First-principles data

1. Ga2In3N4As in Imm2, orthorhombic: LDA formation energy -0.37 eV atom⁻¹
2. Li6SiCrO8 in Pm, monoclinic: PBE (remark: doubtful) mean bond length between the Cr site and its 4 nearest neighbours 1.660 Å
3. CrFeCl4 in Cm, monoclinic: vdW-DF2 D(E) averaged from about 0.2 eV below to about 0.2 eV above EF 0.638 states/eV per atom, spin polarization near the Fermi level -58.12 %, largest on-site spin moment 3.859 μ_B
4. MgSnN2 in P3m1, -1% biaxial strain in the (0001) plane: WC V/N 14.3 Å^3/atom
5. MnCu3 in Cmmm: PET-OMat-S (machine-learned potential) (remark: not the ground state) V/N 12.4 Å^3/atom
6. Cd5Ge3H in I4/mcm: PET-OMAD-S (machine-learned potential) (remark: without LO-TO splitting) highest phonon wavenumber at q = 0 (without LO–TO splitting) 517 cm⁻¹
7. In3GaO6 in R3, rhombohedral, under biaxial strain of -1% in the (0001) plane: PET-OMAD-S (machine-learned potential) E(ε) − E(0) 2.269 meV per atom, average in-plane stress (tensile positive) -3.094 GPa
8. KSn4P3O12 in R3c, rhombohedral, under biaxial strain of -2.4% in the (0001) plane: revTPSS calculated band gap Eg 3.83 eV
9. Ag5InSn2 in Pmm2, at 4 GPa: LDA V/N 18.1 Å^3/atom
10. Cd2FeClBr5 in P3m1, trigonal, under biaxial strain of -1.5% in the (0001) plane: LDA magnetization M 0.44 μB per atom
11. In2PAs in P-4m2, tetragonal: PET-MAD-S 1.6 (machine-learned potential) V/N 27.0 Å^3/atom
12. Ga5PAs4 in I-4m2, tetragonal: GFN1-xTB (tight binding) (remark: without LO-TO splitting) highest phonon wavenumber at q = 0 (without LO–TO splitting) 313 cm⁻¹
13. InMnO3 in P63/mmc: TPSS (remark: not the ground state) magnetization M 0.78 μB per atom
14. Li2RhScO4 in P-3m1, trigonal: AM05 formation energy -1.98 eV atom⁻¹
15. InGa2P3 in R3, rhombohedral: PBEsol me* 0.12 m0
16. Fe3Pb2 in R-3m, rhombohedral: PET-OMat-S (machine-learned potential) minimum optical phonon frequency ω_min at the Γ point (imaginary modes negative) 56.86 cm⁻¹
17. SbNbAs2Cl2 in P-6m2: PBE+D3(BJ) D(E) averaged from about 0.2 eV below to about 0.2 eV above EF 0.525 states/eV per atom
18. CsSi in Cmcm, orthorhombic: PBEsol (remark: doubtful) Fermi-surface average of vF 2.995 10⁵ m/s
19. W2GeSi3 in Cmmm, orthorhombic, under 7.5 GPa pressure: PET-OMAD-S (machine-learned potential) V/N 13.3 Å^3/atom
20. Ba2Mn3As2O2 in I4/mmm, tetragonal: PBEsol (remark: not the ground state) spin polarization near the Fermi level -30.65 %, largest on-site spin moment 2.979 μ_B
21. Hg2ClI in I4mm, tetragonal, uniaxial strain ∥ [110]: +3%, transverse dimensions constant: r2SCAN+D3(BJ) (remark: without LO-TO splitting) highest phonon wavenumber at q = 0 (without LO–TO splitting) 249 cm⁻¹
22. MoW3S2Se6, nanosheet: GFN1-xTB (tight binding) calculated band gap Eg 1.86 eV
23. B4P2AsSb in Cm, monoclinic: PBEsol (remark: doubtful) total (electronic + ionic) dielectric constant 10.5
24. LaYAl2O6 in I-42m, tetragonal, under biaxial strain of -3% in the (001) plane: PBEsol calculated Eg^dir 3.160 eV
25. Ge4Te3S, sheet, +0.8% biaxial strain in its plane: MS2 E_vac − E_VBM 4.50 eV
26. HfZrS4 in P-3m1, trigonal: PBE+D3(BJ) calculated band gap Eg 0.70 eV
27. M'-type DyTaO4, under uniaxial strain of -3% in the [010] direction: PBEsol (remark: not the ground state) largest on-site spin moment 4.843 μ_B, E(ε) − E(0) 6.003 meV per atom, uniaxial stress σ (positive in tension) -5.151 GPa
28. InAl2NP2 in I-4m2: PET-OMat-S (machine-learned potential) compression modulus 92 GPa
29. Sn3N4 in I-43d, cubic: PBEsol isotropic shear modulus μ (Hill approximation) 40.08 GPa, Young's modulus (Voigt–Reuss–Hill average) 102.4 GPa, C11 97.84 GPa, C12 65.88 GPa, C44 72.85 GPa [experimental value: Sn3N4 (γ, spinel, Fd-3m): shear modulus 64 GPa (nanoindentation)]
30. Sr2ZnN2 in I4/mmm: SevenNet-0 (machine-learned potential) V/N 19.5 Å^3/atom [experimental value: volume 19.24 Å³/atom (diffraction)]
31. LaLuAl2O6 in Imm2, orthorhombic: HSE06@PBE calculated band gap Eg 6.43 eV
32. CdZn7S8 in P3m1, trigonal: PBE a-axis length 3.884 Å, unit-cell edge length c 25.54 Å, D_calc 4.115 g/cc, nearest-neighbor distance averaged over all atoms 2.365 Å, shortest Cd–neighbor distance in the first coordination shell 2.495 Å, maximum first-shell Cd–neighbour separation r_max 2.549 Å